Simulation summary

We ran SevenNet-l3i5 (machine-learned potential) on Cs3CuO in P6_3/mmc and found that its volume is 39.5 Å³ per atom.
We ran MACE-MPA-0 (machine-learned potential) on the (010) surface of Be3ZnSTeSe2 in Cm (11.4 Å film) and found that its surface energy is 0.55 J/m².
When a (010)-oriented Cd2SnO4 surface in Pbam (14.9 Å film) is calculated with DFT-LDA, the electron affinity is 5.80 eV.
We ran DFT (PBE) on WMoO4 in Cm (remark: doubtful: it includes the strain energy of another functional's geometry) and found that its formation energy is -1.92 eV per atom.
When a (11-20)-oriented Y2ScAlO6 surface in P-6m2 (7.0 Å film) is calculated with DFT (PBEsol), the mean distance to the nearest neighbour is 1.963 Å, the distance between the film's outermost nuclei is 5.414 Å and the shortest distance between two atoms is 1.770 Å.
We ran MACE-MPA-0 (machine-learned potential) on CeAgCuGe2 in I-4m2 and found that its elastic constant C44 is 44.99 GPa.
We ran HSE06@PBE on a (11-20)-oriented GaAlO3 surface in R3c (4.9 Å film) and found that its calculated band gap is 3.71 eV. In experiments on GaAlO3 (alloy, R-3c), the band gap is 6.45 eV (film, XPS energy-loss onset).
We ran DFT (r2SCAN) on the (100) surface of ZrTiSi2 in P21/m (5.1 Å film) and found that its density of states within about 0.2 eV of the Fermi level is 0.634 states/eV per atom.
We ran DFT (PBE) on a (001) film of Ta2VC3 (about 14 Å thick ({110} on the underlying cubic axes)) and found that its calculated band gap is 0.00 eV.
We ran DFT (PBEsol) on LaIrSi-type BaPtAs and found that its calculated band gap is 0.00 eV.
When Li4AgAuF10 in Amm2 is calculated with DFT (PBE) (remark: doubtful: the cell and its end members may not have kept one structure), the energy of mixing from Li2AgF5 and Li2AuF5 in the Cmcm structure is 1.001 meV/atom.
We ran PW91 on the (110) surface of B2 NiAl in Pm-3m (6.1 Å film) and found that its density of states within about 0.2 eV of the Fermi level is 0.475 states/eV per atom.
When Pb5SnS3Se3 in P1 is calculated with DFT (PBEsol), the lattice constant a is 4.221 Å, the lattice constant b is 7.321 Å and the lattice constant c is 11.18 Å.
We ran TPSS on arsenic on the sulfur site in a sheet of GaSBr (12.5% As) and found that its work function is 5.93 eV.
We ran WC on Li2CrF6 in P4_2/mnm and found that its calculated widest gap near the Fermi level is 1.865 eV and its calculated gap between filled and empty levels is 0.000 eV.
We ran PBE+D3 on the (010) surface of SnO2 in Pbca (14.5 Å film) (remark: doubtful: it includes the strain energy of another functional's geometry) and found that its surface energy is 1.55 J/m².